According to r2SCAN+rVV10, CsGaBi (P4/nmm, No. 129) has a formation energy from the elements of -0.36 eV per atom. At the r²SCAN level, S8O (Pca21, No. 29) shows a formation energy from the elements of -0.12 eV per atom. At the r²SCAN level, CuNb3O8 (P21/c, No. 14) shows a formation energy from the elements of -2.57 eV per atom. According to r²SCAN, ErRhP (I41md, No. 109) has a formation energy from the elements of -1.40 eV per atom. According to r²SCAN, KGa(SO4)2 (C2/m, No. 12) has a formation energy from the elements of -1.77 eV per atom. At the r2SCAN+rVV10 level, YCoSn (Pnma, No. 62) shows a formation energy from the elements of -0.52 eV per atom. According to r2SCAN+rVV10, MnGeTe3 (R-3) has a formation energy from the elements of -0.27 eV per atom. At the r2SCAN+rVV10 level, ZnFeSi2O6 (C2/c, No. 15) shows a formation energy from the elements of -2.42 eV per atom. According to GGA-PBEsol, NiAuBi3 (P21/m, No. 11) has a formation energy from the elements of -0.05 eV per atom. At the r2SCAN+U level, Fe7Ti5O18 (P1, No. 1) shows a formation energy from the elements of -2.43 eV per atom. At the r2SCAN+rVV10 level, LaFeB (P4/nmm) shows a formation energy from the elements of -0.22 eV per atom. According to r²SCAN, Ti2SiC MAX phase has a formation energy from the elements of -0.86 eV per atom. At the r2SCAN+rVV10 level, Y7In3N2 (Cmmm) shows a formation energy from the elements of -1.08 eV per atom. At the r2SCAN+rVV10 level, ZrAsS (Immm, No. 71) shows a formation energy from the elements of -1.45 eV per atom. According to r²SCAN, BaLaCuSe3 (Pnma) has a formation energy from the elements of -1.88 eV per atom. At the r²SCAN level, La4MgTi3O12 (P-1, No. 2) shows a formation energy from the elements of -3.54 eV per atom. According to r²SCAN, Mg4Sb2O9 (P-3c1, No. 165) has a formation energy from the elements of -2.38 eV per atom. According to r2SCAN+rVV10, Ba2ZnP2 (Ibam, No. 72) has a formation energy from the elements of -1.11 eV per atom. According to r²SCAN, olivine-type Mg2SiS4 has a formation energy from the elements of -1.33 eV per atom. At the HSE06+D3 level, Rb2GeS3 (C2/m, No. 12) shows a formation energy from the elements of -1.12 eV per atom. At the r2SCAN0 level, Ba24Sr7SnO32 (R3m, No. 160) shows a formation energy from the elements of -2.72 eV per atom. At the r2SCAN+rVV10 level, Ba2SiSe4 (P21/m, No. 11) shows a formation energy from the elements of -1.72 eV per atom. In experiments on TmPt3 (Pm-3m), the formation enthalpy is -364.4 kJ/mol (powder, direct synthesis calorimetry). According to r²SCAN, AuCu3-type TmPt3 has a formation energy from the elements of -1.16 eV per atom. At the r²SCAN level, Zr16Mo4C19O (R3m, No. 160) (nonmagnetic calculation) shows a formation energy from the elements of -0.89 eV per atom. In the lab, KNO3 (Pnma) shows a formation enthalpy of -494.63 kJ/mol (298.15 K). According to r2SCAN+rVV10, alpha-KNO3 (Pnma, No. 62) has a formation energy from the elements of -1.11 eV per atom. At the revTPSS level, FeAl6 (Cmcm, No. 63) shows a formation energy from the elements of -0.18 eV per atom. At the r2SCAN+rVV10 level, Aurivillius-phase SrBi2Ta2O9 (Cmc21, No. 36) shows a formation energy from the elements of -2.66 eV per atom. According to r²SCAN, TiTa2Se4 (C2/m) has a formation energy from the elements of -1.03 eV per atom. According to r²SCAN, ZrNiCd (Cmcm, No. 63) has a formation energy from the elements of -0.37 eV per atom. At the r²SCAN level, trigonal SrGe2 shows a formation energy from the elements of -0.58 eV per atom. At the r²SCAN level, yavapaiite-type BaZr(PO4)2 shows a formation energy from the elements of -3.08 eV per atom. At the r2SCAN+rVV10 level, phenakite-type LiZnAsO4 shows a formation energy from the elements of -1.80 eV per atom.